Calculated properties

ordered In₀.₅Ga₀.₂₅Al₀.₂₅P (space group R3m), +0.8% biaxial strain in the (0001) plane by LDA → electron band mass 0.10 m0
TaMoIr2Co4 (space group Cmmm) by PET-OMat-S (machine-learned potential) → shear modulus (VRH average) 142.4 GPa, polycrystalline Young's modulus (Hill) 360.1 GPa, Poisson's ratio (Voigt–Reuss–Hill average) 0.265, isotropic aggregate V_P 5.554 km/s, transverse acoustic velocity v_T in polycrystalline form 3.142 km/s, Debye temperature from elastic wave velocities 443.4 K
SbInF6 (space group R-3) by HSE06 (remark: doubtful: it relaxed to a cell whose proportions differ from the given one's by over 8%) → electron band mass 0.51 m0
LaGaSn (space group P6/mmm) by SevenNet-0 (machine-learned potential) → softest optical mode frequency at q = 0 (negative if unstable) -76.43 cm-1
ordered SnS₀.₂₅Se₀.₅Te₀.₂₅ (space group P4/mmm) by SG4 → shear modulus (VRH average) 27.94 GPa, polycrystalline Young's modulus (Hill) 71.74 GPa, elastic stiffness coefficient c11 91.12 GPa, elastic stiffness coefficient c12 63.47 GPa, elastic stiffness coefficient c13 9.39 GPa, elastic stiffness coefficient c33 151.2 GPa
4H-Ag, +2% uniaxial strain along [11-20] by GFN1-xTB (tight binding) → volume 19 Å3/atom; vs lab value: unstrained Ag (P63/mmc): volume = 18.04 Å³/atom (diffraction)
Li₃N (space group P6/mmm), -1.2% biaxial strain in the (0001) plane by LDA → electron band mass 0.36 m0
Cd₂InVAs₄ (space group I4̄), +1.5% biaxial strain in the (001) plane by TM → density of states within about 0.2 eV of the Fermi energy 0.117 states/eV per atom
body-centered cubic Ag₃PO₄ by optB88-vdW → theoretical minimum direct band gap 0.369 eV
Ta₄V₂FeCo (space group P4/mmm) by SevenNet-0 (machine-learned potential) (remark: without LO-TO splitting) → top zone-centre optical mode 231 cm-1
Cd5Hg2Se7 (space group R3m) by r2SCAN → volume 29 Å3/atom
ordered In₀.₂₅Ga₀.₃₇₅Al₀.₃₇₅As (space group P3m1), P3m1 order with 40% unlike pairs by HSE06 → crystal density 4.798 g/cm3, mean nearest-neighbor separation 2.481 Å, unit-cell parameter a 4.077 Å, lattice constant c 26.90 Å
HfVPd10 (space group C2/m) by r2SCAN → unit-cell parameter a 7.893 Å, angle between the a and c axes of the conventional cell 108.8 degrees, average Hf-site bond length (12 nearest neighbors) 2.768 Å
In₆N₂P₃Sb (space group Pm), +0.5% biaxial strain in the (010) plane by r2SCAN → volume 23 Å3/atom
C₄H₈N₁₀O₈ (space group P1̄) by SevenNet-0+D3(BJ) (machine-learned potential) → softest optical mode frequency at q = 0 (negative if unstable) 47.82 cm-1
K2NiCl5 (space group I4mm) by PBEsol → magnetic moment per atom 0.1 μB/atom
CoNi₈CuSn₂ (space group P3m1) by HSE06 (remark: doubtful: the cell isn't fully relaxed) → volume 13 Å3/atom
cubic Laves phase LaAl2 (space group Fd-3m) by PBEsol → volume 22 Å3/atom
Hg2CuTi-type Ti₂FeGa, +2.4% uniaxial strain along [111], other dimensions held by PBEsol → density of states within about 0.2 eV of the Fermi energy 1.669 states/eV per atom, Fermi-surface average of v_F 1.471 10⁵ m/s, strain-induced change in total energy 4.618 meV atom⁻¹, uniaxial normal stress (compression negative) 4.932 GPa
ordered Hg₀.₅Zn₀.₅Se (space group Cm), Pm order with 50% unlike pairs by PBEsol → energy per atom referenced to the R3m atomic arrangement -0.002 meV atom⁻¹
GeS2 (space group Fd-3m) by PBEsol → volume 19 Å3/atom; vs lab value: GeS2 (I-42d): volume = 22.88 Å³/atom (diffraction)
BaLaNS (space group Pca2₁) by r2SCAN → theoretical minimum direct band gap 1.575 eV
TaMo₂ (space group P6₃/mmc) by MACE-MPA-0 (machine-learned potential) → softest optical mode frequency at q = 0 (negative if unstable) 59.47 cm-1
W₃Sn (space group Pm3̄n) by LDA → density of states within about 0.2 eV of the Fermi energy 0.503 states/eV per atom
Na2HgSiSSe3 (space group Cm) by r2SCAN+D3(BJ) (remark: doubtful: it includes the strain energy of another functional's geometry) → enthalpy of formation -0.8 eV atom⁻¹
FeGaIn (space group Pmmm), spins alternating (010) planes by OFR2 → magnetic moment per atom 0.0 μB/atom
SnS (space group P21/m) by rev-vdW-DF2 → volume 24 Å3/atom; vs lab value: SnS (Pnma): volume = 24.54 Å³/atom (diffraction)
ordered Cd₀.₅Zn₀.₅Te (space group P4̄m2), +3% uniaxial strain along [110] by LDA → theoretical minimum direct band gap 0.479 eV
MoRuCu (space group I4mm) by HSE06 → theoretical band gap 0.0 eV
GaOBr (space group Pmmn) by DSH → theoretical minimum direct band gap 5.351 eV
SiBr₄ (space group C2/c) by r2SCAN+rVV10 → electron band mass 0.71 m0
AuAg₂Sn₄ (space group C2/m), +1.5% biaxial strain in the (001) plane by HSE06 → density of states within about 0.2 eV of the Fermi energy 0.336 states/eV per atom